GaFe4Co8Si3 [Pm-3m]
functional: GGA-PBEsol
magnetic moment per atom: 1.31 μB/atom

AmOBr, sheet, +1.5% biaxial strain in its plane
functional: HSE06
magnetic moment per atom: 2.00 μB/atom

GaFeMn2N [P4/mmm]
functional: PBEsol+SOC
magnetic moment per atom: 1.36 μB/atom

Co7Rh [Fm-3m], +4.5% biaxial strain in the (001) plane, other dimensions held
functional: r²SCAN
magnetic moment per atom: 1.80 μB/atom

Ru2VTi3Si4 [Amm2]
functional: GGA-PBEsol
magnetic moment per atom: 0.00 μB/atom

CoLa2MgO6 [R-3], +1.6% uniaxial strain along [0001], other dimensions held
functional: PBEsol+SOC
magnetic moment per atom: 0.10 μB/atom

D022 Pt3V [I4/mmm], -1.5% biaxial strain in the (100) plane
functional: GGA-PBEsol
magnetic moment per atom: 0.08 μB/atom
lab value: unstrained Pt3V (I4/mmm): saturation moment per atom 0.025 μB (4.2 K, high-field magnetization to 150 kOe)

Cu3Ni3Co [I4mm]
functional: r²SCAN
magnetic moment per atom: 0.53 μB/atom